Benchmark for ErBiW2O9 (Pnma)

### Volume
| source | value | notes |
|---|---|---|
| MS2 | 13.48 Å³/atom | calculated |
| vdW-DF-cx | 13.53 Å³/atom | calculated |
| r²SCAN | 13.57 Å³/atom | calculated |
| HSE | 13.6 Å³/atom | calculated |
| r2SCAN+rVV10 | 13.39 Å³/atom | calculated |
| DFT-LDA | 13.05 Å³/atom | calculated |
| revTPSS | 13.68 Å³/atom | calculated |
| vdW-DF2 | 14.64 Å³/atom | calculated |
| PBE+D3 | 13.72 Å³/atom | calculated |
| revPBE+D3 | 13.77 Å³/atom | calculated |
| GGA-PBE | 14.02 Å³/atom | calculated |
| PBE0 | 13.6 Å³/atom | calculated |
| GGA-PBEsol | 13.46 Å³/atom | calculated |
| optB86b-vdW | 13.65 Å³/atom | calculated |
| expt. | 13.79 Å³/atom | 293 K, diffraction |